Simulation summary

- Rb$_5$S$_2$Cl (P2$_1$2$_1$2$_1$): r²SCAN+rVV10 net magnetic moment μ 0.00 Bohr magnetons per atom
- Na$_2$LaAcO$_4$ (P2$_1$/m): r2SCAN net magnetic moment μ 0.00 Bohr magnetons per atom
- MoCl$_4$ (P2/m): r²SCAN+rVV10 net magnetic moment μ 0.40 Bohr magnetons per atom
- Rb2TiSe3 (Cmcm): PBE net magnetic moment μ 0.00 Bohr magnetons per atom
- Cs3Cu2Br5 (Cmcm): r²SCAN+rVV10 net magnetic moment μ 0.00 Bohr magnetons per atom
- CsInBr$_2$ (Pmm2): r²SCAN+rVV10 net magnetic moment μ 0.00 Bohr magnetons per atom
- V$_2$H (P-3m1): r2SCAN net magnetic moment μ 0.00 Bohr magnetons per atom
- K$_4$WO$_4$Te (Pm): r²SCAN+rVV10 net magnetic moment μ 0.00 Bohr magnetons per atom
- Hf2Ni7Si5 (I4/mmm): r2SCAN net magnetic moment μ 0.00 Bohr magnetons per atom
- Ba$_2$ZnF$_6$ (I4/mmm): PBE0 net magnetic moment μ 0.00 Bohr magnetons per atom
- Cs4Cu3F10 (C2): r2SCAN net magnetic moment μ 0.18 Bohr magnetons per atom
- SrW$_2$P$_2$ (I4/mmm): r2SCAN net magnetic moment μ 0.00 Bohr magnetons per atom
- SbB$_3$S$_6$ (R3): r2SCAN net magnetic moment μ 0.00 Bohr magnetons per atom
- Zr4CdIn2 (Cmmm): r2SCAN net magnetic moment μ 0.00 Bohr magnetons per atom
- EuCuSb (P6$_3$/mmc): r2SCAN net magnetic moment μ 2.34 Bohr magnetons per atom; vs lab value: saturation moment per atom 2.067 μB (hexagonal ABC-type layered, single crystal, 2 K, magnetisation)
- Rb2TlInTe4 (I-4): r²SCAN+rVV10 net magnetic moment μ 0.00 Bohr magnetons per atom
- Pu2Pt3Au (R-3m): PBE net magnetic moment μ 1.84 Bohr magnetons per atom
- Sc$_3$NiCuSi (Cmc2$_1$): r2SCAN net magnetic moment μ 0.00 Bohr magnetons per atom
- MoTeSe (R3m): r²SCAN+rVV10 net magnetic moment μ 0.00 Bohr magnetons per atom
- Li$_3$TaS$_4$ (Pmn2$_1$): HSE06 net magnetic moment μ 0.00 Bohr magnetons per atom
- CeRuP (I4$_1$md): r2SCAN net magnetic moment μ 0.00 Bohr magnetons per atom
- Ti$_2$Re$_4$Fe$_7$ (R-3m): LDA (remark: the magnetic order is undecided) net magnetic moment μ 0.28 Bohr magnetons per atom
- InAs (I-42d): PBE net magnetic moment μ 0.00 Bohr magnetons per atom
- RhBO$_3$ (R-3c): PBE net magnetic moment μ 0.00 Bohr magnetons per atom